First-principles data

When tetragonal C4H8I4Sn [P-42_1c, tetragonal] is calculated with MACE-MPA-0+D3(BJ) (machine-learned potential) (remark: doubtful: it relaxed to a cell whose proportions differ from the given one's by over 8%), the mean atomic volume is 18 Å3/atom. As measured, it has a volume of 19.25 Å³/atom (298 K, diffraction). When monoclinic C2H4N2Se2 [P2_1/c, monoclinic] is calculated with HSE06+D3(BJ), the effective mass of electrons is 1.07 m0. When Al4N3P [Amm2] is calculated with PBEsol, the lowest ω_opt(Γ) (< 0 if imaginary) is 145.2 1/cm. We ran MACE-MPA-0 (machine-learned potential) on Hf3Sn [P63/mmc] (remark: doubtful: the cell is unstable against strain in DFT) and found that its Voigt–Reuss–Hill shear modulus is 31.50 GPa, its VRH Young's modulus is 86.53 GPa, its C11 is 158.0 GPa, its C12 is 123.0 GPa, its C13 is 66.01 GPa and its C33 is 200.2 GPa. When cubic TaMn4Au [F-43m, cubic] is calculated with TM, the calculated energy gap is 0.0 eV. We ran HSE06 on CsClF6 [R-3] and found that its a-axis lattice constant is 7.945 Å, its unit-cell parameter c is 8.020 Å, its density ρ is 3.208 g cm⁻³ and its mean distance to the closest neighbouring atom is 1.951 Å. When cubic Cu3Li [Pm-3m, cubic] is calculated with LDA, the ΔEf is 0.0 eV/atom. We ran rVV10 on orthorhombic Ba3BiAs4 [Immm, orthorhombic] and found that its calculated energy gap is 0.0 eV. We ran optPBE-vdW on WCrNi [Imma] (-1% biaxial strain in the (010) plane) and found that its density of states within about 0.2 eV of the Fermi energy is 1.163 states/eV per atom, its energy relative to the unstrained structure is 3.209 meV per atom and its average in-plane stress (tensile positive) is -4.013 GPa. We ran revTPSS on tetragonal In4O3 [I4/mmm, tetragonal] (remark: doubtful: it includes the strain energy of another functional's geometry) and found that its ΔEf is -0.7 eV/atom. When monoclinic C18H8N4O2 [C2/m, monoclinic] (at 1 GPa) is calculated with r2SCAN, the calculated energy gap is 1.6 eV. When Sr2Y2O5 [P4/mmm] is calculated with v2-sregTM, the median optical excitation energy is 7.629 eV.